According to PBEsol, Ba3Au4Sn4 (space group Immm) has a volume of 28.5 Å³/atom. According to r2SCAN, SrGeSe2 (space group P21/c) has a volume of 28.8 Å³/atom. At the r2SCAN level, monoclinic Ag2B2SeS3 (space group C2, #5) shows a volume of 16.8 Å³/atom. At the r2SCAN level, rhombohedral NaLu2F7 (space group R-3m, #166) shows a volume of 13.5 Å³/atom. According to r2SCAN, cubic Rb2AgScCl6 (space group Fm-3m, #225) has a volume of 27.8 Å³/atom. At the r2SCAN+rVV10 level, K2GeAs2 (space group Ibam) shows a volume of 30.2 Å³/atom. Experiment gives K2GeAs2 (Ibam) a volume of 30.58 Å³/atom (diffraction). According to r2SCAN, cubic PdAl2 (space group Fm-3m, #225) has a volume of 17.1 Å³/atom. At the r2SCAN level, hexagonal SrAgP (space group P6_3/mmc, #194) shows a volume of 23.3 Å³/atom. In experiments on SrAgP (P63/mmc), the volume is 23.09 Å³/atom (diffraction). At the r2SCAN+rVV10 level, tetragonal LiHgVO4 (space group P-42_1m, #113) shows a volume of 13.5 Å³/atom. At the r2SCAN level, SmCoO3 (space group Pnma) shows a volume of 10.6 Å³/atom. When it is measured, the volume is 10.59 Å³/atom (diffraction). At the r2SCAN+rVV10 level, monoclinic Y3AsTe3 (space group P2_1/m, #11) shows a volume of 31.3 Å³/atom. At the r2SCAN level, cubic V6PdGa (space group Pm-3, #200) shows a volume of 13.8 Å³/atom. According to r2SCAN+rVV10, monoclinic Hg2Ge2Sb3P (space group C2, #5) has a volume of 28.5 Å³/atom. According to r2SCAN, orthorhombic YAl (space group Cmcm, #63) has a volume of 24.8 Å³/atom. According to r2SCAN, monoclinic Ti6In2O (space group C2/m, #12) has a volume of 16.3 Å³/atom. At the r2SCANh level, rhombohedral MnZrO3 (space group R3c, #161) shows a volume of 12.1 Å³/atom. At the PBEsol level, KCu4Se3 (space group P4/mmm) shows a volume of 18.7 Å³/atom. According to r2SCAN, orthorhombic YRh4Ge2 (space group Pnma, #62) has a volume of 15.5 Å³/atom. At the r2SCAN level, Tb2Co2Ge (space group Cmmm) shows a volume of 19.2 Å³/atom. At the r2SCAN0 level, SrP2O6 (space group P21/c) shows a volume of 13.7 Å³/atom. Experiment gives it a volume of 13.76 Å³/atom (diffraction). According to HSEsol, tetragonal Ba4In2Te2S5 (space group P4/mbm, #127) has a volume of 29.0 Å³/atom. At the r2SCAN level, monoclinic Li2Sn2S3 (space group C2/m, #12) shows a volume of 24.5 Å³/atom. According to r2SCAN+U, monoclinic NaCrP2O7 (space group C2, #5) has a volume of 10.8 Å³/atom. At the HSE06 level, Cd5SeS4 (space group R3m) shows a volume of 26.2 Å³/atom. At the r2SCAN+rVV10 level, triclinic SbPS4 (space group P-1, #2) shows a volume of 25.6 Å³/atom. As measured, it has a volume of 25.58 Å³/atom (293 K, diffraction). According to r2SCAN, rhombohedral CsPb12 (space group R-3, #148) has a volume of 33.4 Å³/atom. At the r2SCAN level, orthorhombic Mo12NiSi3 (space group Pmmm, #47) shows a volume of 14.5 Å³/atom. According to r2SCAN, tetragonal NdCoGe (space group P4/nmm, #129) has a volume of 20.1 Å³/atom. Measurements on it find a volume of 19.38 Å³/atom (diffraction). At the HSEsol level, monoclinic CaAl2O4 (space group P2_1/c, #14) shows a volume of 12.2 Å³/atom. In the lab, it shows a volume of 12.73 Å³/atom (diffraction). According to r2SCAN, tetragonal MnPt (space group P4/mmm, #123) has a volume of 15.1 Å³/atom. In experiments on it, the volume is 13.79 Å³/atom (diffraction). According to r2SCAN+rVV10, orthorhombic La3ZnSi2 (space group Cmcm, #63) has a volume of 26.2 Å³/atom. According to r2SCAN+U, monoclinic BaCu(SeO3)2 (space group C2/c, #15) has a volume of 16.6 Å³/atom. Experiment gives it a volume of 16.47 Å³/atom (diffraction).